First-principles data

Within AM05, tetragonal Sr2IrCoSi2 (P-4m2) is found to have a N(E) within ~0.4 eV of EF of 0.551 states/eV per atom. Within vdW-DF2, a Re-on-Al substitution in cubic TiAl3 (1/24 substitution) is found to have a N(E) within ~0.4 eV of EF of 0.495 states/eV per atom. TiNb5Mo6 (Immm) was studied in PBEsol, where its N(E) within ~0.4 eV of EF equals 0.844 states/eV per atom. A neutral Co-on-S antisite defect in rhombohedral CoTeS2 (R-3m) (28-atom supercell, referenced to the pure elements) was studied in HSE06 (remark: doubtful: it includes the strain energy of another functional's geometry), where its defect formation energy equals 3.01 eV. Within PBEsol, ZrNbNiP (P21/m) is found to have a B0 of 197 GPa. the hexagonal URuGa(10-10) surface (P-62m) (17.4 Å thick film) was studied in BEEF-vdW, where its N(E) within ~0.2 eV of EF equals 1.550 states/eV per atom, its spin polarization P close to the Fermi level equals 49.35 % and its maximum local spin moment equals 2.071 μ_B. Within GFN1-xTB (tight binding), monoclinic Al4NP3 (Cm) is found to have a Hill shear modulus of 36.88 GPa, a VRH-averaged elastic modulus E of 94.61 GPa, a Poisson's ratio (Hill) of 0.283 and an empirical-model Hv of 5.569 GPa. An In-on-Pb substitution (site 2 of 2) in orthorhombic PbO (P212121) (1/16 substitution) was studied in HSE06, where its calculated largest energy gap near the Fermi level equals 1.369 eV, its calculated occupied-unoccupied gap equals 1.369 eV, its total magnetization of the cell equals 1 μ_B and its maximum local spin moment equals 0.116 μ_B. In experiments on undoped PbO (α-PbO litharge, tetragonal, P4/nmm), the band gap is 1.92 eV. Within PET-OMAD-S (machine-learned potential), trigonal In4Ga3BSb8 (P3m1) is found to have a volume of 29.9 Å3/atom. Within HSE06, H substituting for O in anatase TiO2 (I41/amd) (2.78% H) is found to have a calculated largest energy gap near the Fermi level of 3.575 eV and a calculated occupied-unoccupied gap of 0.000 eV. In the lab, undoped TiO2 (I41/amd) shows an optical gap of 3.2 eV (the edge, not the first allowed direct transition, at room temperature, by optical absorption). Within r2SCAN, triclinic In4Al4AsP5Sb2 (P1) is found to have a heat of formation of -0.43 eV/atom. Within PBEsol, rhombohedral SrW6S8 (R-3) is found to have a volume of 18.4 Å3/atom.